Computed values

CoHf5Ir4 (P4/mmm) | DFT (PBEsol) (remark: not the ground state) | formation energy per atom -0.75 eV atom⁻¹
C5HfSi3W (P3m1) | PET-OMat-S (machine-learned potential) | shear modulus (VRH average) 82.07 GPa | E_Hill 214.4 GPa | elastic tensor component C11 321.5 GPa | elastic tensor component C12 107.6 GPa | elastic tensor component C13 105.4 GPa | elastic tensor component C33 386.2 GPa
Se4SnZr (P2/m) | revTPSS | density of electronic states g(E) within roughly 0.2 eV on either side of the Fermi level 0.241 states/eV per atom
Mn3Co5Pt2 (P3m1) | PET-OMat-S (machine-learned potential) | frequency of the lowest Γ-point optical mode (negative values denote imaginary frequencies) 43.65 cm^-1
WMo2VSe8 (P3m1) | rVV10 | density of electronic states g(E) within roughly 0.4 eV on either side of the Fermi level 0.172 states/eV per atom | spin polarisation of the electronic states near the Fermi level -24.11 % | shear modulus (VRH average) 29.17 GPa | E_Hill 72.88 GPa | elastic tensor component C11 156.9 GPa | elastic tensor component C12 41.13 GPa
FeMnZn4 (Immm) | DFT (r2SCAN) | V/N 13.6 Å³/atom
GaInO4Zn (R3m), +1.5% equibiaxial strain in (10-10) | DFT (PBEsol) | V/N 11.9 Å³/atom
C6Si3Ta2W (P3m1) | optB86b-vdW | density of electronic states g(E) within roughly 0.4 eV on either side of the Fermi level 0.269 states/eV per atom
BiCs3O4 (Imm2) | hybrid DFT (HSE06) | formation energy per atom -1.22 eV atom⁻¹
Ag6AlCu3In2 (C2/m) | DFT-LDA | density of electronic states g(E) within roughly 0.4 eV on either side of the Fermi level 0.288 states/eV per atom
2H β-CCuNS, uniaxial strain ε = -1.6% along [1-100] | r2SCAN0 | calculated band gap E_g 3.88 eV; vs measured: unstrained CCuNS (P63mc): band gap 3.6 eV
Hf5Ir4Pd (P4/mmm) | DFT-LDA (remark: doubtful: it includes the strain energy of another functional's geometry) | formation energy per atom -0.87 eV atom⁻¹
Al8P5As3 (Amm2) | DFT (r2SCAN) | formation energy per atom -0.70 eV atom⁻¹
epsilon-Ti2N (P42/mnm) | PET-OMAD-S (machine-learned potential) | V/N 12.0 Å³/atom; vs measured: volume 12.37 Å³/atom (diffraction)
Ba4O9Ta2 (P6_3/m), under 12 GPa | DFT (PBEsol) | V/N 15.5 Å³/atom; vs measured: Ba4O9Ta2 (P63/m) at ambient pressure: volume 17.83 Å³/atom (diffraction)
BaGa2Te4 (Cccm), on the lattice of SrGa2Te4 | DFT (r2SCAN) | reciprocal of the direction-averaged inverse hole effective mass 0.582 m0
Au2NiPd3 (P4/mmm), keeping the Pd3NiCu2 lattice | DFT (PBEsol) | bulk elastic modulus 325 GPa
ordered TiSi0.5Ge0.5 (Pmmm) | DFT-LDA | formation energy per atom -0.55 eV atom⁻¹
Ag5Cu3 (P4/mmm) | EAM (force field) | elastic tensor component C44 53.96 GPa | VRH Poisson's ratio 0.380 | speed of sound (longitudinal, polycrystalline) 3.932 km/s | polycrystalline transverse sound velocity 1.733 km/s | θ_D from elastic constants 234.0 K
Au2ScSn2Y (P3m1) | DFT (r2SCAN) (remark: doubtful: the average over energy may be far from the value at the Fermi level itself, and can even change the other way) | density of electronic states g(E) within roughly 0.2 eV on either side of the Fermi level 0.212 states/eV per atom
As2Se5Sn2 (P-3m1), applied [1-100]–[0001] shear of +3% | rev-vdW-DF2 | total energy per atom referenced to zero strain 2.296 meV per atom | τ_shear 0.888 GPa
C6H8N2O2 (P2_1/c), +2.4% equibiaxial strain in (001) | r2SCAN+D4 (remark: doubtful: the cell may not be fully relaxed) | average electron effective mass 2.83 m0
C6H16ClIN2Zn (C2/c), at 3 GPa | r2SCAN+D3(BJ) (remark: without LO-TO splitting) | highest-frequency Γ mode without LO–TO splitting 3200 cm^-1
CMoNTi (R3m) | DFT (PBEsol) | density of electronic states g(E) within roughly 0.2 eV on either side of the Fermi level 0.384 states/eV per atom | mean carrier speed at the Fermi energy 5.389 10⁵ m/s